1. Zn₂Hg₂S₂TeSe (Pm), -1.5% isotropic strain within the (001) plane: Stillinger-Weber (force field) volume 24.9 Å³ per atom
2. In₂Cu (Fm3̄m), +0.8% axial strain in the [001] direction: PET-OMat-S (machine-learned potential) volume 21.6 Å³ per atom
3. In₈Te₃Se₂S₃ (P4mm): SevenNet-0 (machine-learned potential) volume 27.4 Å³ per atom
4. NaLiTa₂O₆ (R3), -0.75% axial strain in the [0001] direction: DFT-PBE volume 11.6 Å³ per atom
5. Mn₂FePtNi₄ (Pmm2): DFT-PBEsol volume 11.4 Å³ per atom
6. Sn2STe (P4/mmm): SevenNet-l3i5 (machine-learned potential) volume 28.8 Å³ per atom
7. Ir2Cu3Al3 (P-6m2): DFT-PBE volume 14.8 Å³ per atom
8. W (Im-3m), +1.5% biaxial strain in the (110) plane: GFN1-xTB (tight binding) volume 17.4 Å³ per atom; vs measured: unstrained W (Im-3m): volume = 15.85 Å³/atom (298 K, diffraction)
9. ZrPtS4 (P2/m): PBE+D3(BJ) volume 19.7 Å³ per atom
10. cupric selenide (F4̄3m): PBE+D4 volume 20.3 Å³ per atom; vs measured: CuSe (P63/mmc): volume = 19.31 Å³/atom (diffraction)
11. PrBi₂O₄I (P4/mmm), at 8 GPa: DFT-PBEsol volume 16.8 Å³ per atom; vs measured: PrBi2O4I (P4/mmm) at ambient pressure: volume = 18.94 Å³/atom (diffraction)
12. WMo3Te8 (Pmm2), +1% uniaxial strain along [001]: rev-vdW-DF2 volume 25.5 Å³ per atom
13. Pb3ZnSe4 (R-3m): MACE-MPA-0 (machine-learned potential) volume 27.0 Å³ per atom
14. CsCuI₃ (P6₃/mmc): DFT-PBEsol volume 34.8 Å³ per atom
15. C54 TiSi2 (Fddd): DFT-PBE volume 14.2 Å³ per atom; vs measured: volume = 14.14 Å³/atom (diffraction)
16. ordered In₀.₅Ga₀.₅P (P3m1): CHGNet 0.3.0 (machine-learned potential) volume 23.1 Å³ per atom
17. Fe₅Co₄Pd (P4/mmm): DFT-PBEsol volume 11.4 Å³ per atom
18. Ga3Al3As5Sb (P3m1): DFT-PBE volume 24.7 Å³ per atom
19. 1T-chromium disulfide: DFT (LDA) volume 15.7 Å³ per atom
20. ordered Zr₀.₅Ti₀.₅O₂ (P4̄m2): PET-MAD-S 1.6 (machine-learned potential) volume 10.6 Å³ per atom
21. NbW₂Mo (P2/m), +2% isotropic strain within the (001) plane: DFT-PBE volume 16.9 Å³ per atom
22. LiBiS₂ (Amm2): PET-OMat-S (machine-learned potential) volume 22.8 Å³ per atom
23. B2 potassium iodide: DFT-r2SCAN volume 39.5 Å³ per atom; vs measured: KI (Fm-3m): volume = 43.78 Å³/atom (diffraction)
24. epsilon-elemental iron: DFT-PBE volume 10.2 Å³ per atom; vs measured: Fe (Im-3m): volume = 11.76 Å³/atom (298 K, diffraction)